Computed values

At the r²SCAN-L level, Au2In3Sb (P-4m2, No. 115) shows a volume of 25 Å³/atom.
According to HSE06, Ti3Zn (Pm-3n) has a volume of 16 Å³/atom.
According to BEEF-vdW, Mg6La4AgAu (Fmm2, No. 42) has a volume of 27 Å³/atom.
According to r2SCAN, Cd2Al2O5 (Ima2, No. 46) has a volume of 11 Å³/atom.
According to r²SCAN+SOC, ditungsten nitride (Pnnm, No. 58) has a volume of 12 Å³/atom.
According to r2SCAN, TiRuCoGa (F-43m, No. 216) has a volume of 13 Å³/atom.
According to HSE03, Cu2SiO4 (I-42d, No. 122) has a volume of 11 Å³/atom.
According to PET-OMAD-S (machine-learned potential), beta-Ga2O3 (C2/m) (-1.5% biaxial strain in the (001) plane) has a volume of 10 Å³/atom. When unstrained Ga2O3 (C2/m) is measured, the volume is 10.44 Å³/atom (273 K, diffraction).
According to LDA, Sb2STe2 (C2/m, No. 12) has a volume of 28 Å³/atom.
According to HSE06+D3, TeAsCl (P3m1, No. 156) has a volume of 27 Å³/atom.
At the r2SCAN level, Nb2VMn3 (P4/mmm) (+1% biaxial strain in the (110) plane) shows a volume of 14 Å³/atom.
According to MACE-MPA-0+D3(BJ) (machine-learned potential), BaB2HfO6 (R-3) (-1% uniaxial strain along [11-20]) has a volume of 13 Å³/atom. In the lab, unstrained BaB2HfO6 (R3c) shows a volume of 13.00 Å³/atom (295 K, diffraction).
According to r²SCAN+SOC, NbCrN (P4/nmm) (-1% uniaxial strain along [001]) has a volume of 11 Å³/atom. Measurements on unstrained NbCrN (P4/nmm) find a volume of 11.36 Å³/atom (diffraction).
According to rev-vdW-DF2, Hg3ZnSeTe3 (Pmm2, No. 25) (+1.6% biaxial strain in the (001) plane) has a volume of 34 Å³/atom.
At the LDA level, Sr2NiP (Amm2) shows a volume of 24 Å³/atom.
At the PBEsol level, B2PSb (R3m, No. 160) (+3% biaxial strain in the (11-20) plane) shows a volume of 15 Å³/atom.
According to r2SCAN, Ti3C2N (P-3m1) has a volume of 10 Å³/atom.
According to r2SCAN, CsRbAu2Br2F4 (Cm, No. 8) (remark: doubtful: it relaxed to a cell whose proportions differ from the given one's by over 8%) has a volume of 27 Å³/atom.
At the PBEsol level, CaBiS2Cl (C2/m, No. 12) shows a volume of 26 Å³/atom.
At the r2SCAN level, MoAl (Pmma, No. 51) shows a volume of 15 Å³/atom.
At the rev-vdW-DF2 level, AgHg2InSe4 (I-42m, No. 121) (-2% biaxial strain in the (001) plane) shows a volume of 29 Å³/atom.
According to optB88-vdW, AlGaPN (I-4m2, No. 119) has a volume of 13 Å³/atom.
According to PBEsol, SrTiNb2O8 (C2/m) has a volume of 16 Å³/atom.
At the HSE06 level, CrRh (Pmma, No. 51) (at 2 GPa) shows a volume of 12 Å³/atom.